Q: What does LDA give for wurtzite AlAs (P63mc) (+1.5% shear strain between [0001] and [11-20])?
A: The E_strain is 0.506 meV/atom and the shear stress is 0.478 GPa.

Q: What does PBE give for Ag2I3 (R-3c, #167)?
A: The E_f is -0.24 eV/atom.

Q: What does GW (G₀W₀@PBE) give for InTaO4 (Cmmm, #65) (+2% (100) biaxial strain)?
A: The theoretical VBM–CBM gap is 3.70 eV.

Q: What does PBE+U give for SnO2 (C2221, #20) (remark: doubtful)?
A: The directionally averaged hole effective mass (harmonic mean) is 6.155 m0.

Q: What does vdW-DF2 give for Ni11Ge2Te4 (P4mm, #99)?
A: The density of states N(E) averaged over approximately EF ± 0.4 eV is 0.724 states/eV per atom.

Task: estimate the PBEsol result for Pb4Se3Te (C2/m) (+1.5% biaxial strain in the (100) plane, other dimensions held).
Answer: effective mass of electrons 0.12 m0

Task: estimate the r2SCAN result for FePtNi (I4mm, #107).
Answer: Fermi-surface average of vF 3.484 10⁵ m/s and largest atomic spin magnetic moment 3.255 μB

Q: What does PBE give for SnHfSiO6 (P2, #3) (+2% (001) biaxial strain)?
A: The a is 5.747 Å, the b is 6.483 Å, the cell length c is 5.650 Å, the ρ is 3.752 g/cc, the nearest-neighbor distance averaged over all atoms is 1.774 Å and the shortest Hf–neighbor distance in the first coordination shell is 1.941 Å.

Q: What does PBE give for CaF2-type NiSi2 (uniaxial strain ε = -2.25% along [110])?
A: The frequency of the lowest Γ-point optical mode (negative values denote imaginary frequencies) is 291.8 cm⁻¹.

Task: estimate the PBE result for Fe (Im-3m) (started as Fmmm).
Answer: net magnetic moment μ 2.04 μ_B/atom
In experiments on it, the saturation moment per atom is 2.2 μB (bcc).

Task: estimate the PBE result for B6Sb (R-3m, #166).
Answer: directionally averaged hole effective mass (harmonic mean) 0.527 m0

Task: estimate the PBEsol result for GaPO4 (Pnma, #62) (same cell size and shape as InPO4).
Answer: effective mass of electrons 0.40 m0

Q: What does PBEsol give for TaNbO5 (P2/m, #10) (+0.75% (001) biaxial strain) (remark: doubtful)?
A: The effective mass of electrons is 0.43 m0.

Task: estimate the PBE result for K4SnS4 (P-43m) (+1.5% biaxial strain in the (001) plane).
Answer: E_strain 1.222 meV/atom and mean in-plane stress σ∥ (positive = tensile) 0.436 GPa

Q: What does PBE give for ThCr2Si2-type LaPd2As2?
A: The (ρλ)_c is 13.06 10⁻¹⁶ Ω m².

Q: What does r2SCAN give for Zr3Ta3Al2C4 (P3m1, #156)?
A: The ρ is 8.749 g/cc, the nearest-neighbor distance averaged over all atoms is 2.357 Å, the a is 3.225 Å, the cell length c is 19.35 Å and the average distance from the Zr site to its 3 nearest neighbors is 2.254 Å.

Task: estimate the SevenNet-0 (machine-learned potential) result for MnCoNi2 (Pmmm, #47) (-1.6% (001) biaxial strain) (remark: not the ground state).
Answer: E_strain 4.271 meV/atom and mean in-plane stress σ∥ (positive = tensile) -3.904 GPa

Task: estimate the PBEsol result for MgZn3S4 (P3m1, #156) (biaxially strained by +3% in the (0001) plane, cell otherwise fixed) (remark: without LO-TO splitting).
Answer: top zone-centre optical mode 360 cm⁻¹

Q: What does PBEsol give for MgZnO2 (P3m1, #156) (-1.5% (0001) biaxial strain)?
A: The a is 3.218 Å, the cell length c is 5.214 Å, the ρ is 4.320 g/cc, the nearest-neighbor distance averaged over all atoms is 1.962 Å, the shortest Mg–neighbor distance in the first coordination shell is 1.952 Å and the longest Mg–X distance (X = first-shell neighbor) is 1.980 Å.

Q: What does PET-OMat-S (machine-learned potential) give for TaW2MoSe8 (Pmm2, #25) (remark: doubtful: it includes the strain energy of another functional's geometry)?
A: The E_f is -0.63 eV/atom.

Task: estimate the PET-MAD-S 1.6 (machine-learned potential) result for RbTe2Se6 (R-3m, #166) (remark: without LO-TO splitting).
Answer: top zone-centre optical mode 184 cm⁻¹

Task: estimate the PBE result for PbSi3C4 (P3m1, #156) (uniaxial strain ε = +1.5% along [11-20]).
Answer: E_strain 2.802 meV/atom and σ_uniaxial (tensile > 0) 4.807 GPa

Q: What does r2SCAN give for W2NbGe2Si4 (C2/m, #12)?
A: The cell volume per atom is 14.3 Å3/atom.

Task: estimate the CHGNet 0.3.0 (machine-learned potential) result for rhombohedral Ni3Se2 (R32, #155) (-1.5% (0001) biaxial strain).
Answer: frequency of the lowest Γ-point optical mode (negative values denote imaginary frequencies) 97.52 cm⁻¹